Simulation summary

We ran PET-OMAD-S (machine-learned potential) on ordered Sn₀.₀₆₂₅Ge₀.₃₁₂₅Si₀.₆₂₅ in P1, #1 and found that its B0 is 76 GPa.
When Mo₂WO₉ in Cmmm, #65 is calculated with SevenNet-l3i5 (machine-learned potential), the B0 is 149 GPa.
When Nb₃V₃Ga₂ in R32, #155 is calculated with SevenNet-0 (machine-learned potential), the B0 is 186 GPa.
When ZrPtS₂Se₂ in Pm, #6 is calculated with PET-OMAD-S+D3(BJ) (machine-learned potential), the B0 is 53 GPa.
We ran DFT-PBE on Ga4As3P in P-43m and found that its B0 is 65 GPa.
When Co₃Al₂Fe in P3̄m1, #164 is calculated with PET-OMat-S (machine-learned potential), the B0 is 181 GPa.
We ran PET-OMat-S (machine-learned potential) on Al2PAs in Pmn21 and found that its B0 is 74 GPa.
When Mg₃SbAs in C2/m, #12 is calculated with PET-MAD-S 1.6 (machine-learned potential), the B0 is 48 GPa.
When AuGaGeTe4 in I-4 is calculated with MACE-MPA-0 (machine-learned potential), the B0 is 27 GPa.
When SiC₃ in P4̄m2, #115 is calculated with revPBE, the B0 is 270 GPa.
When Co2NiRuSi8 in P4/mmm is calculated with GFN1-xTB (tight binding) (remark: doubtful: it relaxed to a cell whose proportions differ from the given one's by over 8%), the B0 is 131 GPa.
When LiCuBi2O6 in R32 is calculated with MACE-MPA-0 (machine-learned potential), the B0 is 80 GPa.
When ordered CdIn₁.₅Ga₀.₅O₄ in R3̄m, #166 is calculated with DFT-PBE, the B0 is 130 GPa.
We ran PBE+D3(BJ) on SnGe₂S₃Se₃ in P31m, #157 and found that its B0 is 38 GPa.
We ran PET-MAD-S 1.6 (machine-learned potential) on Sc2InAlN4 in C2/m and found that its B0 is 209 GPa.
We ran DFT-PBE on Li2TaNbO6 in R3 and found that its B0 is 113 GPa.
When ordered KLi₄Ta₀.₅Nb₀.₅O₅ in P1, #1 is calculated with MACE-MPA-0 (machine-learned potential), the B0 is 64 GPa.
We ran MACE-MPA-0 (machine-learned potential) on Sc₂B₂S₅O in C2, #5 and found that its B0 is 68 GPa.
We ran DFT-PBEsol on Sc₄CN₃ in Pm3̄m, #221 and found that its B0 is 199 GPa.
In experiments on GaAs (F-43m), the bulk modulus is 75 GPa (cubic). When zinc-blende GaAs in F-43m is calculated with PET-OMAD-S (machine-learned potential), the B0 is 64 GPa.
When SeS3 in Im-3m is calculated with PET-OMat-S (machine-learned potential), the B0 is 76 GPa.
We ran MACE-MPA-0 (machine-learned potential) on cuprite-type Ag₂O and found that its B0 is 61 GPa.
When Hf₂Zr₃CN₄ in R3̄m, #166 is calculated with MACE-MPA-0 (machine-learned potential), the B0 is 260 GPa.
Experiment gives SnTe (Fm-3m) a bulk modulus of 37.8 GPa (isotropic average of measured elastic constants). We ran DFT (LDA) on rock-salt SnTe in Fm3̄m, #225 and found that its B0 is 52 GPa.
We ran DFT-PBEsol on InAl₂PAs₂ in Cm, #8 and found that its B0 is 71 GPa.
We ran DFT (LDA) on ordered Sn₀.₂₅Ge₀.₃₇₅Si₀.₃₇₅ in Cm, #8 and found that its B0 is 68 GPa.
When B₂AsN in P4̄m2, #115 is calculated with DFT-PBE, the B0 is 194 GPa.
We ran SevenNet-0 (machine-learned potential) on ordered Si₀.₅Ge₁.₅N₂O in P1, #1 and found that its B0 is 84 GPa.
When HfZrSn2S4Se4 in C2/m is calculated with PET-OMat-S+D3(BJ) (machine-learned potential), the B0 is 36 GPa.
When MgCdCuO₃ in Cm, #8 is calculated with MACE-MPA-0 (machine-learned potential), the B0 is 103 GPa.
We ran MACE-MPA-0+D3(BJ) (machine-learned potential) on ordered Ga₀.₅In₀.₅LuO₃ in R3, #146 and found that its B0 is 164 GPa.
Measurements on FeCo (Pm-3m) find a bulk modulus of 188 GPa (300 K). When CsCl-type FeCo is calculated with MACE-MPA-0 (machine-learned potential), the B0 is 212 GPa.